Compound & Space group & System & Theory & Remark & Result & expt. \\
\hline
MgB$_2$SeS$_3$ & No. 8 & +0.75% biaxial strain in the (100) plane & r²SCAN & - & lowest optical phonon frequency at Γ (imaginary shown as negative) 86.84 cm^-1 & - \\
In4N3As & Pm & - & HSE06 & - & DOS within ~0.2 eV of E$_F$ 0.061 states/eV per atom & - \\
intermetallic Nb$_2$Co$_5$Rh & No. 139 & - & PBEsol & - & bulk modulus B$_0$ 264 GPa & - \\
silver copper gallium selenide (AgCuGa$_2$Se$_4$) & No. 121 & - & PBEsol & - & calculated electronic band gap 0.00 eV & - \\
intermetallic SrPt$_3$In$_2$ & No. 191 & - & HISS & - & C$_{33}$ 284.3 GPa; C$_{44}$ 54.24 GPa; Voigt-Reuss-Hill Poisson ratio ν$_{VRH}$ 0.283; polycrystalline P-wave velocity 4.094 km/s; S-wave velocity of the polycrystalline material 2.253 km/s; Θ$_D$ (elastic) 271.9 K & - \\
tetragonal LaVO4 & I41/amd & - & PET-OMAD-S (machine-learned potential) & - & Hill-averaged shear modulus G$_H$ 30.01 GPa; Young's modulus (Voigt–Reuss–Hill average) 77.20 GPa; C$_{11}$ 103.8 GPa; C$_{12}$ 4.26 GPa; C$_{13}$ 44.32 GPa; C$_{33}$ 208.0 GPa & - \\
intermetallic Cu$_3$AuSn$_2$ & No. 164 & - & PBEsol & without LO-TO splitting & highest-frequency Γ mode without LO–TO splitting 178 cm^-1 & - \\
intermetallic MgHfFe$_4$ & No. 216 & - & PET-OMat-S (machine-learned potential) & - & Hill-averaged shear modulus G$_H$ 79.74 GPa; Young's modulus (Voigt–Reuss–Hill average) 192.0 GPa; C$_{11}$ 198.1 GPa; C$_{12}$ 62.87 GPa; C$_{44}$ 89.03 GPa; Voigt-Reuss-Hill Poisson ratio ν$_{VRH}$ 0.204 & - \\
Ca4BiSe2I & I4/mmm & - & r²SCAN & - & mean atomic volume 30.3 Å³ per atom & - \\
MoRu3Cu2 & P4/mmm & - & r²SCAN & - & mean atomic volume 13.3 Å³ per atom & - \\
cesium scandium aluminum telluride (Cs$_2$ScAlTe$_4$) & No. 5 & +3% biaxial strain in the (001) plane, other dimensions held & LDA & - & calculated electronic band gap 1.86 eV & - \\
ErPtP & F-43m & - & SOGGA11 & without LO-TO splitting & highest-frequency Γ mode without LO–TO splitting 189 cm^-1 & - \\
intermetallic SrAgZnGa$_2$ & No. 119 & - & PET-OMAD-S (machine-learned potential) & - & C$_{44}$ 29.50 GPa; Voigt-Reuss-Hill Poisson ratio ν$_{VRH}$ 0.296; polycrystalline P-wave velocity 3.837 km/s; S-wave velocity of the polycrystalline material 2.065 km/s; Θ$_D$ (elastic) 250.9 K & - \\
PtF$_2$Br$_2$ & No. 65 & - & TASK & - & calculated electronic band gap 0.51 eV & - \\
hafnium tin sulfide (HfSnS$_4$) & No. 82 & - & r²SCAN+rVV10 & - & electron band mass 0.61 m_0 & - \\
intermetallic Ni$_3$Sn$_2$Pb & No. 155 & - & PET-OMat-S (machine-learned potential) & without LO-TO splitting & highest-frequency Γ mode without LO–TO splitting 237 cm^-1 & - \\
B$_3$N$_2$P & No. 44 & +2.4% biaxial strain in the (100) plane & evGW0@r²SCAN & - & calculated lowest direct band-gap energy E$_{dir}$ 1.587 eV & - \\
Ag2InBiCl6 & R3 & - & PBEsol & - & bulk modulus B$_0$ 29 GPa & - \\
ZrW3Ge2 & I4mm & - & PBEsol & - & mean atomic volume 16.8 Å³ per atom & - \\
strontium magnesium oxide (Sr$_3$MgO$_4$) & No. 65 & - & PBEsol & - & enthalpy of formation -2.64 eV/atom & - \\
BNbO$_4$ & No. 216 & - & DD-PBE0 & - & calculated lowest direct band-gap energy E$_{dir}$ 8.289 eV & - \\
barium strontium nickel oxide (Ba$_2$SrNiO$_4$) & No. 15 & - & PET-OMat-S (machine-learned potential) & - & S-wave velocity of the polycrystalline material 2.384 km/s; Θ$_D$ (elastic) 302.0 K & - \\
HgAs2 & Pna21 & - & SOGGA & doubtful & hole effective mass (harmonic mean over directions) 0.380 m_0 & - \\
NbPt3 & Pm-3m & -0.5% biaxial strain in the (001) plane & BEEF-vdW & without LO-TO splitting & highest-frequency Γ mode without LO–TO splitting 160 cm^-1 & - \\
intermetallic Ta$_2$NbAl$_9$ & No. 69 & - & r²SCAN & doubtful & λ$_e$-ph 0.107; electron MFP at 300 K 37.24 nm & - \\
alpha-quartz silicon(IV) oxide & No. 154 & at 8 GPa & mBEEF & - & mean atomic volume 11.2 Å³ per atom & SiO2 (P3221) at ambient pressure: volume 12.56 Å³/atom (298 K, diffraction) \\
WCo4Al3 & I4/mmm & on the lattice of WRu4Al3 & HSE06 & doubtful; without LO-TO splitting & highest-frequency Γ mode without LO–TO splitting 298 cm^-1 & - \\
intermetallic TiIrAgCu & No. 216 & - & HSE06 & - & DOS within ~0.2 eV of E$_F$ 0.527 states/eV per atom; mean Fermi velocity ⟨v$_F$⟩ 5.069 10⁵ m/s & - \\
mercury gallium bismuth telluride (HgGa$_4$Bi$_4$Te) & No. 160 & on the lattice of HgGa4Sb4Te & PBEsol & - & lowest optical phonon frequency at Γ (imaginary shown as negative) 13.13 cm^-1 & - \\
intermetallic Sc$_3$ZnAlIn & No. 139 & - & PBEsol & - & polycrystalline P-wave velocity 5.341 km/s; S-wave velocity of the polycrystalline material 3.000 km/s; Θ$_D$ (elastic) 369.3 K & - \\
ordered In$_{0.25}$Ga$_{0.75}$P$_{0.75}$Sb$_{0.25}$ & No. 160 & -0.5% biaxial strain in the (0001) plane & r²SCAN & - & lowest optical phonon frequency at Γ (imaginary shown as negative) 45.55 cm^-1 & - \\
RbZnAs & P-6m2 & - & PBEsol & - & Hill-averaged shear modulus G$_H$ 23.04 GPa; Young's modulus (Voigt–Reuss–Hill average) 56.47 GPa; C$_{11}$ 97.90 GPa; C$_{12}$ 30.74 GPa; C$_{13}$ 7.56 GPa & - \\